Computed values

At the AM05 level, CdHg2S3 (Cmc21, #36) shows a volume of 25.1 Å³/atom.

According to PBEsol, CdZn4SeTe4 (R3m) (-2.4% biaxial strain in the (10-10) plane) has an energy relative to the unstrained cell of 9.088 meV/atom and a mean in-plane stress, positive in tension of -2.206 GPa.

According to HSE06, K2Se (Pnma, #62) has a calculated band gap of 2.88 eV.

According to HSE06, PbCdSn2Se4 (C2/m, #12) (biaxially strained by +3% in the (010) plane) has a lowest optical phonon at the zone centre (negative if imaginary) of -35.49 cm⁻¹.

According to M11-L, Al3PAs2 (P63mc, #186) has an electron effective mass of 0.43 m_e.

According to HSE06, ordered Zn0.25Cd0.75S (P63mc, #186) (remark: doubtful: it includes the strain energy of another functional's geometry) has an energy of mixing from CdS and ZnS in the P63mc structure of 6.789 meV/atom.

At the PBEsol level, Ni6In2N (Fm-3m, #225) shows a formation energy of -0.18 eV/atom.

At the MACE-MPA-0 (machine-learned potential) level, InAlWO6 (P-31c, #163) (biaxially strained by +3% in the (0001) plane) shows a volume of 11.8 Å³/atom.

According to r²SCAN, Pb4HgS3Se2 (I4mm, #107) has a density of states within about 0.2 eV of the Fermi level of 0.054 states/eV per atom.

At the GFN1-xTB (tight binding) level, ε-TiO (biaxially strained by -2.4% in the (10-10) plane) shows a lowest optical phonon at the zone centre (negative if imaginary) of 163.6 cm⁻¹.

According to PET-OMat-S (machine-learned potential), spinel CdIn2O4 (uniaxially strained by -0.5% along [001]) has a volume of 14.5 Å³/atom. In the lab, unstrained CdIn2O4 (Fd-3m) shows a volume of 13.75 Å³/atom (diffraction).

According to vdW-DF, CaPt3ZnAl (P2/m, #10) (remark: without LO-TO splitting) has a highest zone-center phonon of 324 cm-1.

According to r²SCAN, Ti3C2N (P-3m1, #164) (uniaxial strain ∥ [1-100]: +2.4%, transverse dimensions constant) has a density of states within about 0.2 eV of the Fermi level of 0.227 states/eV per atom, an energy relative to the unstrained cell of 9.469 meV/atom and a uniaxial stress, positive in tension of 12.50 GPa.

According to PBEsol, Pd2In3 (P-3m1, #164) (remark: without LO-TO splitting) has a highest zone-center phonon of 180 cm-1.

According to r²SCAN, Sn2PbSi (C2, #5) has a volume of 32.3 Å³/atom.

At the r²SCAN level, AsOF (R-3m, #166) shows a volume of 12.8 Å³/atom.

At the PET-OMat-S (machine-learned potential) level, LaYCu2 (P4/mmm, #123) shows a bulk modulus of 61 GPa.

According to r²SCAN, ordered Mg0.2Hg0.6Zn0.2Te (R3m, #160) (at 4.5 GPa) has a volume of 30.9 Å³/atom.

At the r²SCAN level, InSbO3 (R3m, #160) (at 1.5 GPa) shows a volume of 15.5 Å³/atom.

According to PBEsol, CdZn5STe2Se3 (Cm, #8) has an electron effective mass of 0.10 m_e.

At the SevenNet-l3i5 (machine-learned potential) level, AgLaCoAl2 (P4/mmm, #123) (remark: without LO-TO splitting) shows a highest zone-center phonon of 502 cm-1.

At the r²SCAN level, ScCo2Pb (Fm-3m, #225) shows a formation energy of -0.09 eV/atom.

At the AM05+SOC level, Ba2SrNa (F-43m, #216) shows a volume of 53.7 Å³/atom.

According to MS2, RuSi (P4/nmm, #129) (in the unit cell of PtSi) has a density of states within about 0.2 eV of the Fermi level of 0.646 states/eV per atom, a mean Fermi velocity of 3.703 10⁵ m/s, a spin polarisation near the Fermi level of 13.88 % and a largest spin moment on one atom of 0.585 μB.